Computed values

We ran AM05 on red bronze KMo3O9 (space group C2/m) and found that its volume per atom is 14.6 Å3/atom. Experiment gives it a volume of 13.59 Å³/atom (diffraction). When FeB-type YNi is calculated with revTPSS, the volume per atom is 19.6 Å3/atom. In experiments on YNi (Pnma), the volume is 20.34 Å³/atom (diffraction). When fluorite EuF₂ is calculated with DFT-LDA, the volume per atom is 15.1 Å3/atom. As measured, it has a volume of 16.23 Å³/atom (diffraction). We ran B3LYP on Ga4SnS7 (space group Pc) and found that its volume per atom is 25.3 Å3/atom. In experiments on Ga4SnS7 (Pc), the volume is 22.91 Å³/atom (293 K, diffraction). We ran r2SCAN+D3 on the Hf-Sn compound Hf₅Sn₃ (space group #193) and found that its volume per atom is 21.5 Å3/atom. Measurements on it find a volume of 21.79 Å³/atom (diffraction). We ran r2SCAN+rVV10 on NaGe₃P₃ (space group #26) and found that its volume per atom is 22.3 Å3/atom. In experiments on it, the volume is 22.51 Å³/atom (93 K, diffraction). When beta-MgMoO₄ is calculated with MS2, the volume per atom is 13.3 Å3/atom. Experimentally, it has a volume of 13.23 Å³/atom (293 K, diffraction). We ran GGA-PBE on lanthanum boride (LaB₄) (space group #127) and found that its volume per atom is 11.2 Å3/atom. Experimentally, it has a volume of 11.21 Å³/atom (diffraction). We ran DFT-LDA on Heusler Rh2MnSn (space group Fm-3m) and found that its volume per atom is 14.4 Å3/atom. As measured, Rh2MnSn (Fm-3m) has a volume of 15.27 Å³/atom (diffraction). We ran PBE+D3 on ferroelectric NaNO₂ and found that its volume per atom is 13.3 Å3/atom. Measurements on NaNO2 (Imm2) find a volume of 13.00 Å³/atom (30 K, diffraction). When the Pr-Pt compound PrPt (space group #62) is calculated with revPBE+D3, the volume per atom is 23.7 Å3/atom. When Na2In2GeSe6 (space group Cc) is calculated with GGA-PBE, the volume per atom is 30.5 Å3/atom. In the lab, it shows a volume of 28.33 Å³/atom (293 K, diffraction).